Computed values

formula & space group & case & theory & remark & result & experiment \\
\hline
NiTe2 & P6_3/mmc & - & r2SCAN+rVV10 & - & E_f -0.12 eV per atom & NiTe2 (P-3m1): formation enthalpy -21 kcal/mol (298 K) \\
Ni4Pt4Cu & I4/mmm & biaxially strained by -1.5% in the (110) plane & EAM (force field) & - & strain energy 2.831 meV/atom; average in-plane normal stress (+ tensile, − compressive) -2.500 GPa & - \\
ZrTiVN3 & P3m1 & - & SevenNet-0 (machine-learned potential) & - & V/N 10.2 Å^3/atom & - \\
HfNi2Ru4Zn & Amm2 & - & HSE06 & - & average DOS within approximately ±0.2 eV of the Fermi level 0.624 states/eV per atom & - \\
BaSrAl4S8 & C222 & +2% (100) biaxial strain, out-of-plane dimension fixed & SG4 & - & strain energy 4.125 meV/atom; average in-plane normal stress (+ tensile, − compressive) 1.400 GPa & - \\
La2Co2SiGeP2 & P2_1/m & ferromagnetic configuration & PBEsol & - & theoretical band gap Eg 0.00 eV & - \\
paramelaconite (Cu4O3) & - & - & HSE06 & - & highest spin moment of any atom 0.725 μ_B & ordered moment 0.46 μB (single crystal, for Cu, single-crystal neutron diffraction) \\
Hg2Cd2S2TeSe & Cm & ordered, space group R3m & PBEsol & - & V/N 28.2 Å^3/atom & - \\
bcc Mo & - & biaxially strained by -1.5% in the (111) plane & PBEsol & - & V/N 15.1 Å^3/atom & unstrained Mo (Im-3m): volume 15.57 Å³/atom (diffraction) \\
MnBr2Cl & Ama2 & - & r2SCAN & - & net spin moment 1.00 μB per atom & - \\
Pb2Sn3HgTe6 & C2/m & uniaxially strained by -2.4% along [010] & PBEsol & - & average DOS within approximately ±0.4 eV of the Fermi level 0.314 states/eV per atom; uniaxial stress (tension positive) -1.085 GPa & - \\
Sr2CaTi3O9 & Pm & - & r2SCAN & - & E_f -3.44 eV per atom & - \\
BeHgGe2As4 & Fmm2 & - & r2SCAN & - & average DOS within approximately ±0.4 eV of the Fermi level 0.082 states/eV per atom & - \\
CsRbMgH4 & Cmcm & - & PBEsol & - & K0 19 GPa & - \\
AgAlSe2 & P-4m2 & +3% (001) biaxial strain, out-of-plane dimension fixed & HSE06 & - & mean distance to the closest neighbouring atom 2.520 angstrom; shortest bond length from Al to its first coordination sphere 2.455 angstrom; longest Al–neighbour distance in the first coordination sphere 2.455 angstrom & - \\
MoSe2 & P-6m2 & under 2 GPa & DSH & - & theoretical Eg^dir 1.867 eV; median optical transition energy 4.267 eV & MoSe2 (P63/mmc) at ambient pressure: smallest direct gap 1.47 eV (single crystal, optical absorption) \\
Hf5Ni4Ge & P4/mmm & - & HISS & - & average DOS within approximately ±0.2 eV of the Fermi level 0.468 states/eV per atom & - \\
CoN & Fm-3m & - & WC & doubtful: it includes the strain energy of another functional's geometry & energy relative to zinc blende 348.4 meV/atom & - \\
Fe5Al2 & R-3m & - & SevenNet-0 (machine-learned potential) & without LO-TO splitting & top zone-centre optical mode 373 cm^-1 & - \\
NiSeBr & C2/m & - & r2SCAN+rVV10 & - & V/N 23.8 Å^3/atom & - \\
TlAlF6 & R-3 & - & PBEsol & - & conduction-band effective mass 0.66 m₀ & - \\
V2AlC MAX phase & P63/mmc & - & PBEsol & - & V/N 11.7 Å^3/atom & - \\
HgZn4S2Se3 & R3m & - & r2SCAN & - & harmonic mean of the directional hole effective masses 0.336 m₀ & - \\
MoWTe4 & P-6m2 & - & r2SCAN+rVV10 & - & ρ 8.478 g/cm³; mean distance to the closest neighbouring atom 2.725 angstrom; a 3.546 angstrom; c lattice constant 14.22 angstrom; mean distance between the tungsten site and the 6 closest atoms 2.726 angstrom & - \\
V3Mo3RhGa & R3 & - & r2SCAN & - & average DOS within approximately ±0.2 eV of the Fermi level 1.187 states/eV per atom & - \\
Ba4Hf3O10 & I4/mmm & under uniaxial strain of -3% in the [001] direction, other dimensions fixed & HSE06 & - & theoretical band gap Eg 5.08 eV & - \\
Ta5Ir4Pd & P4/mmm & - & PET-MAD-S 1.6 (machine-learned potential) & - & arithmetic mean of the Voigt and Reuss shear moduli 87.80 GPa; E_VRH 232.7 GPa; c11 388.3 GPa; c12 141.5 GPa; c13 133.6 GPa; c33 400.9 GPa & - \\
Cd6TeS5 & P31m & - & PBEsol & - & Debye temperature from elastic constants 203.1 K & - \\
Sr2ZrSnO6 & C2/m & - & HSE06 & - & theoretical band gap Eg 5.83 eV & - \\
TaMo4Ni & P3m1 & - & BEEF-vdW & doubtful: it includes the strain energy of another functional's geometry & E_f 0.36 eV per atom & - \\
WIrCu & I4mm & - & r2SCAN+rVV10 & - & V/N 13.9 Å^3/atom & - \\
Ba2CdS3 & P-3m1 & - & PBEsol & - & lowest Γ-point phonon frequency excluding acoustic modes (imaginary reported as negative) 50.89 cm^-1 & - \\